According to r2SCAN+rVV10, Si2S3 (space group R-3m, rhombohedral) (at the lattice parameters of Ge2S3) has a mean nearest-neighbour distance of 2.400 Å and a mean distance d_avg of the 6 nearest atoms from the Si site of 2.447 Å.

In experiments on GaS (3-layer polytype, R-3m), the band gap is 2.55 eV (film, room-temperature photoluminescence). According to MS0, GaS (space group R-3m, rhombohedral) has a calculated electronic band gap of 2.12 eV.

According to DFT-PBEsol, CuAgZnIn (space group F-43m) (remark: without LO-TO splitting) has a highest Γ-point phonon frequency of 157 cm^-1.

At the SevenNet-l3i5 (machine-learned potential) level, Pt4V (space group I4/m, tetragonal) shows a modulus of rigidity (Hill average) of 65.86 GPa, a polycrystalline Young's modulus (Hill) of 181.1 GPa, an elastic stiffness constant C11 of 321.2 GPa, an elastic stiffness constant C12 of 193.6 GPa, an elastic stiffness constant C13 of 212.2 GPa and an elastic stiffness constant C33 of 289.6 GPa.

At the PET-OMat-S+D3(BJ) (machine-learned potential) level, NbTaLi2O4 (space group P-6m2, hexagonal) (1/1 superlattice) shows an atomic volume of 9.4 Å^3/atom.

According to DFT-PBEsol, K4SiGeP4 (space group I222, orthorhombic) (uniaxial strain ∥ [001]: -2%) (remark: without LO-TO splitting) has a highest Γ-point phonon frequency of 447 cm^-1.

According to DFT-PBEsol, CdLiFrTeSe (space group C2221, orthorhombic) has an atomic volume of 30.9 Å^3/atom.

According to DFT-PBEsol, V3WZr2 (space group R-3m, rhombohedral) has a density of states N(E) averaged over approximately EF ± 0.2 eV of 1.500 states/eV per atom, a modulus of rigidity (Hill average) of 37.25 GPa, a polycrystalline Young's modulus (Hill) of 104.2 GPa, an elastic stiffness constant C11 of 210.9 GPa, an elastic stiffness constant C12 of 135.2 GPa and an elastic stiffness constant C13 of 153.5 GPa.

At the r2SCAN+D3(BJ) level, Sn5GeAs6 (space group Cm, monoclinic) shows a crystallographic density Dx of 5.680 g/cc, a mean nearest-neighbour distance of 2.597 Å, a unit cell dimension a of 16.37 Å, a lattice parameter b of 4.018 Å, a lattice parameter c of 10.03 Å and a β (conventional cell) of 98.68 degrees.

According to BEEF-vdW, ScBa2O3Cl (space group P4/nmm, tetragonal) has an atomic volume of 19.5 Å^3/atom.

According to r2SCAN+D3(BJ), MgCdZn2S4 (space group I-42m) has a directional harmonic mean hole mass ⟨1/mh*⟩⁻¹ of 0.487 m0.

At the hybrid DFT (HSE06) level, InAu2Y (space group I4/mmm, tetragonal) shows a calculated electronic band gap of 0.00 eV.

At the DFT (r2SCAN) level, Mg2SiSe4 (space group Fd-3m, cubic) shows a lowest zone-centre optic mode frequency (negative when imaginary) of 74.32 cm^-1 and a refractive index difference ne − no of 0.000.

According to hybrid DFT (HSE06), HgLiAgSiS4 (space group I-4, tetragonal) (remark: without LO-TO splitting) has a highest Γ-point phonon frequency of 525 cm^-1.

At the MACE-MPA-0 (machine-learned potential) level, Pb3SnO4 (space group I4mm, tetragonal) shows a lowest zone-centre optic mode frequency (negative when imaginary) of 52.11 cm^-1.

At the DFT (LDA) level, K3BrCl2F6 (space group C2/m) (remark: doubtful) shows a directional harmonic mean hole mass ⟨1/mh*⟩⁻¹ of 3.278 m0.

According to MS1, TiSi2C3 (space group P3m1, trigonal) (remark: doubtful) has a directional harmonic mean hole mass ⟨1/mh*⟩⁻¹ of 0.823 m0.

According to SevenNet-0 (machine-learned potential), Zn2Cd2Mg2Te5S (space group C2, monoclinic) has an atomic volume of 31.4 Å^3/atom.

According to hybrid DFT (HSE06), TiSiC2 (space group P-4m2, tetragonal) (at 5 GPa) has a calculated electronic band gap of 1.54 eV.

According to DFT-PBEsol, PdTaSi (space group P-62m, hexagonal) has a formation enthalpy of -0.62 eV/atom.

According to PET-MAD-S 1.6 (machine-learned potential), LuLiRb2F6 (space group Fm-3m, cubic) has an incompressibility of 46 GPa.

At the DFT-PBEsol level, SiGe7 (space group P3m1) shows a lowest zone-centre optic mode frequency (negative when imaginary) of 49.16 cm^-1, a Tr(κL)/3 at 300 K of 34.60 W/m-K, a phonon thermal conductivity κph in the plane normal to c at 300 K of 37.92 W/m-K, a c-axis component of the lattice thermal conductivity tensor at 300 K of 27.98 W/m-K and an average κL at 300 K (isotopically pure) of 38.68 W/m-K.

According to TASK, PtZnO3 (space group R3c, rhombohedral) has a directional harmonic mean hole mass ⟨1/mh*⟩⁻¹ of 1.911 m0.

At the MACE-MPA-0 (machine-learned potential) level, Ag2GeMoN4 (space group I-4, tetragonal) shows a lowest zone-centre optic mode frequency (negative when imaginary) of 21.07 cm^-1.

When CdGeP2 (chalcopyrite, I-42d) is measured, the band gap is 1.72 eV (300 K, direct, undoped). According to PBE0, CdGeP2 chalcopyrite (under biaxial strain of +1% in the (001) plane, other dimensions fixed) has a calculated electronic band gap of 2.18 eV.

At the MACE-MPA-0 (machine-learned potential) level, Pt2PbSrBa2O6 (space group Cm, monoclinic) shows a formation enthalpy of -1.79 eV/atom.

At the DFT-PBEsol level, PdK2Br4 (space group I4/mmm, tetragonal) shows a highest Γ-point phonon frequency of the simulation cell of 257.5 cm^-1.

According to r2SCAN+D3(BJ), Zr2SSe2Te (space group Pm, monoclinic) has a formation enthalpy of -1.51 eV/atom.

According to r2SCAN+D3(BJ), ScGa3O6 (space group R-3, rhombohedral) has an atomic volume of 10.4 Å^3/atom.

At the OFR2 level, W2Ca3N6 (space group I4/mmm, tetragonal) shows a calculated electronic band gap of 0.00 eV.

At the DFT (LDA) level, CaMn2Sn2 (space group I4/mmm) (on the lattice of BaMn2Sn2) shows a density of states N(E) averaged over approximately EF ± 0.2 eV of 0.516 states/eV per atom and a maximum site-projected spin moment of 3.314 μB.

According to DFT-PBEsol, NaZn2AlSe3S (space group Cm) has a static εr of 8.9.